Formula & Symmetry & System & Method & Remark & Result & measured \\
\hline
Cu$_{4}$TiSe$_{4}$ & I$\bar{4}$2m, No. 121 & - & r2SCAN+rVV10 & - & volume 19.4 Å³ per atom & - \\
Ti4Cu2O & Fd-3m & (111) surface & r2SCAN & on the Ti side of (111), with the saddle 0.58 eV below the gas & barrier to splitting gaseous H2 in r2SCAN 0 eV & - \\
PbZn$_{16}$Si$_{7}$O$_{40}$(11$\bar{1}$) surface & Cm, No. 8 & - & r2SCAN & may be polar & surface energy 0.85 J/m² & - \\
K2NiF4-type Sr$_{2}$TiO$_{4}$ & - & - & an optimally tuned hybrid (PBE-based) & - & tuned share of exact exchange at short range 23.4 %; spread of the Wannier function that it's tuned on 1.35 Å² & - \\
Y$_{2}$Cu$_{2}$O$_{5}$(102) surface & Pna2$_{1}$, No. 33 & - & r2SCAN+U & may be polar & surface energy 1.22 J/m² & - \\
CaCrTeO$_{6}$ & P$\bar{3}$1c, No. 163 & - & r2SCAN+rVV10 & - & bulk modulus 118 GPa & - \\
VIr$_{31}$ & Pm$\bar{3}$m, No. 221 & spin-restricted & r2SCAN & - & volume 14.2 Å³ per atom & - \\
TiCu3 & P4/nmm & (110) surface & r2SCAN & - & work function 4.34 eV & - \\
Tl$_{3}$BiCl$_{6}$ & P4$_{2}$/m, No. 84 & - & r2SCAN+rVV10 (on a learned potential's structures, which DFT didn't relax again where its forces were small, with any size correction from that potential's own relaxations) & - & migration barrier for Cl by vacancies along the easiest path 0.195 eV & - \\
Ti$_{3}$GaC & Pm$\bar{3}$m, No. 221 & - & r2SCAN & - & density 5.25 g/cm³; energy above competing phases 54 meV/atom; cohesive energy 5.61 eV/atom; states at Fermi level 0.56 per eV per atom & - \\
Ag$_{5}$SiO$_{4}$(110) surface & Pnnm, No. 58 & - & r2SCAN & - & surface energy 0.58 J/m² & - \\
Sr$_{3}$MgSn$_{3}$(20$\bar{1}$) surface & C2/m, No. 12 & - & r2SCAN & on (20−1), N next to Sr, H to Sn & energy of NH3's fragments side by side in r2SCAN -0.41 eV & - \\
Ta$_{2}$Ni$_{3}$Si & P6$_{3}$/mmc, No. 194 & - & r2SCAN & - & shear modulus 131 GPa; Young's modulus 333 GPa & - \\
PtGeSe & Pca2$_{1}$, No. 29 & - & r2SCAN+rVV10 & - & volume 18.4 Å³ per atom & volume 18.24 Å³/atom (diffraction) \\
Sr$_{24}$W$_{7}$AsO$_{48}$ & P$\bar{1}$, No. 2 & - & r2SCANh & - & density 6.23 g/cm³; energy above competing phases 21 meV/atom & - \\
Hf$_{2}$SnN MAX phase & - & - & r2SCAN, harmonic & - & lowest optical phonon at Γ (negative if imaginary) by r2SCAN 54 cm⁻¹; highest phonon at Γ without the LO shift by r2SCAN 515 cm⁻¹; lowest phonon among the waves that double the cell (negative if imaginary) by r2SCAN 32 cm⁻¹; most imaginary phonon (negative, or 0 if there is none) by r2SCAN 0 cm⁻¹; top of the phonon spectrum by r2SCAN 523 cm⁻¹; mean phonon frequency by r2SCAN 214 cm⁻¹ & - \\
SrSi$_{7}$N$_{10}$ & Pc, No. 7 & - & PBE0 & - & net moment 0.00 μB per atom & - \\
In$_{8}$Mo$_{12}$O$_{47}$ & P1, No. 1 & - & r2SCAN & - & net moment 0.00 μB per atom & - \\
HfAs$_{2}$ & Pnma, No. 62 & - & r2SCAN & - & bulk modulus 122 GPa & - \\
Mg$_{2}$ScSbO$_{6}$ & R3, No. 146 & - & HSE06 & - & calculated band gap 5.81 eV & - \\
Mg8Hg3RuS12 & P1 & - & r2SCAN & - & shear modulus 18 GPa; Young's modulus 50 GPa & - \\
Ba$_{5}$Tl$_{2}$I$_{2}$ & Cmce, No. 64 & - & r2SCAN+rVV10 & - & net moment 0.00 μB per atom & - \\
Y$_{4}$Ge$_{3}$ & I$\bar{4}$3d, No. 220 & - & RPBE & −0.78 eV and −0.92 eV on other faces & adsorption energy of H by RPBE -0.52 eV & - \\
tetragonal LaBiOS$_{2}$ & - & - & rev-vdW-DF2 & - & calculated band gap 0.82 eV & band gap 1.1 eV (layered BiS2-type, ceramic, 300 K, ultraviolet photoemission) \\